{"formula": "Ca4SnTe5", "sg": "No. 166", "xc": "HSE06", "calculated min. direct gap [eV]": 2.00}
{"formula": "MgZn2Sb3", "sg": "P21/c", "case": "temperature: 300", "xc": "r2SCAN", "c-axis phonon thermal conductivity κph at room temperature (Boltzmann transport equation, r²SCAN meta-GGA) [W/mK]": 1.49}
{"formula": "NiSb2O6", "sg": "No. 136", "xc": "r2SCAN+U", "calculated band gap [eV]": 1.94, "experiment": "NiSb2O6 (tetragonal trirutile, P42/mnm): band gap 3.2 eV (powder, nanostructure, UV-vis absorption)"}
{"formula": "Ba3Sn2O5S2", "sg": "No. 123", "xc": "r2SCAN+rVV10", "electron effective mass for density of states calculations [m₀]": 0.24, "hole DOS mass [m₀]": 2.98, "smallest vertical gap to the next band up among states near the conduction band edge [eV]": 0.68, "minimum directional electron effective mass [m₀]": 0.19, "heaviest principal electron mass [m₀]": 0.29, "energy separation between the CBM and the opposite-spin conduction band edge [eV]": 0.00}
{"formula": "Ti4CN3", "sg": "No. 166", "xc": "isotropic Eliashberg theory in r2SCAN", "superconducting transition temperature from isotropic Eliashberg theory [K]": 5.9}
{"formula": "As", "sg": "No. 64", "xc": "HSE06", "calculated min. direct gap [eV]": 0.32, "experiment": "band gap 0.29 eV (quoted from a scanning tunnelling study)"}
{"formula": "NbWReS6", "sg": "No. 11", "case": "temperature: 300", "xc": "r2SCAN+rVV10", "lattice contribution to the thermal conductivity at room temperature (directional average, single isotope per element, r2SCAN + BTE) [W/mK]": 59.99, "four-phonon contribution to the total scattering rate of heat-carrying phonons at room temperature (BTE, r2SCAN) [%]": 3.1, "phonon mean free path at 50% cumulative lattice thermal conductivity at room temperature (BTE, r2SCAN) [nm]": 220.2}
{"formula": "KGa4AlSnP6", "sg": "No. 156", "case": "temperature: 300", "xc": "Boltzmann equation in PET-MAD, on a structure that the potential relaxed and DFT didn't", "proportion of lattice thermal conductivity due to interband phonon tunnelling at room temperature (Boltzmann transport, machine-learned interatomic potential) [%]": 0.77, "Γ_4ph/Γ_total of heat-carrying modes (300 K, BTE, ML potential) [%]": 8.4, "cutoff MFP giving half of the total lattice thermal conductivity at room temperature by the BTE with a machine-learned force field [nm]": 66.4, "300 K lattice thermal conductivity (LTC) along a from the Peierls–Boltzmann equation using a machine-learned potential [W/mK]": 18.33, "BTE-calculated LTC along the b axis at room temperature using a machine-learning force field (MLFF) [W/mK]": 18.33, "c-axis lattice thermal conductivity at room temperature from the Boltzmann transport equation with a machine-learned potential [W/mK]": 3.77}